Within r2SCAN meta-GGA, monoclinic KAl2SbO6 in C2/m is found to have an atomic volume of 12.2 Å^3/atom. Al2IrO6 in P321 was studied in r2SCAN meta-GGA, where its atomic volume equals 9.4 Å^3/atom. Within r2SCAN meta-GGA, triclinic WMo2N6 in P-1 is found to have an atomic volume of 14.7 Å^3/atom. triclinic Ag2Bi2O3 in P-1 was studied in r2SCAN+rVV10, where its atomic volume equals 17.5 Å^3/atom. tetragonal Co3Cu4 in I4/mmm was studied in r2SCAN meta-GGA, where its atomic volume equals 11.2 Å^3/atom. Within DFT (PBEsol), rhombohedral Ti15CrC8 in R3m is found to have an atomic volume of 12.8 Å^3/atom. monoclinic AuSbS3 in P2_1/m was studied in r2SCAN+rVV10, where its atomic volume equals 24.0 Å^3/atom. Within r2SCAN meta-GGA, monoclinic Ni6Ir in C2 is found to have an atomic volume of 11.2 Å^3/atom. orthorhombic HfO2 in Pbcn was studied in r2SCAN meta-GGA, where its atomic volume equals 12.3 Å^3/atom. In the lab, HfO2 (P21/c) shows a volume of 11.53 Å³/atom (diffraction). Within r2SCAN+rVV10, monoclinic Y2VTe5 in C2/m is found to have an atomic volume of 32.5 Å^3/atom. Within r2SCAN meta-GGA, trigonal AgInS2 in P3m1 is found to have an atomic volume of 21.7 Å^3/atom. In experiments on AgInS2 (R-3m), the volume is 19.76 Å³/atom (diffraction). trigonal Co2PdGa3 in P-3m1 was studied in r2SCAN meta-GGA, where its atomic volume equals 12.8 Å^3/atom.